Crystal; Symmetry; System; experimental value; Theory; Cell volume per atom [Å3/atom]
GaN; -; under biaxial strain of +3% in the (11-20) plane; unstrained GaN (P63mc): volume = 11.52 Å³/atom (diffraction); PBE+D3; 12.2
Hf5FeBi3; P6_3/mcm; -; -; DFT-PBE; 22.0
Sr2SnTiO6; P4/mmm; started as P4/mmm; -; DFT-PBE; 13.2
MnSiCO; Cm; -; -; MACE-MPA-0 (machine-learned potential); 11.9
ZnV2O6; C2; +1.5% uniaxial strain along [001]; unstrained ZnV2O6 (C2): volume = 11.07 Å³/atom (diffraction); PET-OMat-S (machine-learned potential); 14.7
W2Mn3Si; P63/mmc; spins ferromagnetic; -; AM05; 12.2
BAlNP; P3m1; -; -; DFT-PBEsol; 11.4
TiCoGe; P-62m; -; -; DFT-PBEsol; 13.3
BaAgBi; P6_3/mmc; -; volume = 32.39 Å³/atom (diffraction); optB86b-vdW; 32.6
Pb2ZrTiO6; Imm2; -; -; MACE-MPA-0 (machine-learned potential); 14.1
HfZr3Se8; P-4m2; at 1 GPa; -; DFT-r2SCAN; 23.7
GeSb2SeTe3; Imm2; at a pressure of 3 GPa; -; PET-MAD-S 1.6 (machine-learned potential); 29.2
Sn4Ge4SeTe7; Cm; -2.25% biaxial strain in the (100) plane; -; DFT-r2SCAN; 29.9
Pt4GeSi3; Pm; -0.5% uniaxial deformation along [010]; -; DFT-PBEsol; 15.2
ScIn3N4; Cm; -; -; PET-OMat-S+D3(BJ) (machine-learned potential); 15.4
LiCu2F5; Cmcm; -; -; DFT-PBEsol; 12.0
FeGe2V2O8; P2_1/c; -; -; PBE+U; 12.1
ZrRu2; P6_3/mmc; -; volume = 16.23 Å³/atom (diffraction); SCAN; 16.2
BaPbSn2O6; P4/mmm; P4/mmm-type order, 33% pairs of dissimilar atoms; -; DFT-PBE; 14.4
SnPbHf2O6; Amm2; -; -; DFT (LDA); 13.7
Co3PtGeSi3; R3; under biaxial strain of +1.5% in the (11-20) plane; -; DFT-PBE; 12.4
In3As2Sb; I-4m2; -; -; PET-MAD-S 1.6 (machine-learned potential); 30.5
Pb2SnTiO6; R3m; -; -; DFT-PBEsol; 13.0
η′-Cu6Sn5; -; under biaxial strain of +1% in the (001) plane; unstrained Cu6Sn5 (C2/c): volume = 17.78 Å³/atom (diffraction); PET-MAD-S 1.6 (machine-learned potential); 17.9
NbWMo2S8; Cm; +1.2% uniaxial deformation along [010]; -; PBE+D3(BJ); 17.5
Cd4SeSTe2; P4/mmm; -; -; r2SCAN+rVV10; 24.6
hcp Ni; P6_3/mmc; antiferromagnetic order between adjacent (11-20) planes; Ni (Fm-3m): volume = 10.94 Å³/atom (293 K, diffraction); DFT-PBEsol; 10.4
SnWO5; Cm; -; -; DFT-r2SCAN; 12.8
AlB3As4; P-43m; under biaxial strain of -3% in the (001) plane; -; MACE-MPA-0 (machine-learned potential); 15.5
B4As3Sb; Cm; -; -; PET-MAD-S 1.6 (machine-learned potential); 14.8
Ge3Si; Cm; under biaxial strain of -1.5% in the (001) plane; -; DFT-PBEsol; 21.7
SnSi3CGe3; Cm; +1.5% biaxial strain in the (010) plane; -; GFN1-xTB (tight binding); 20.7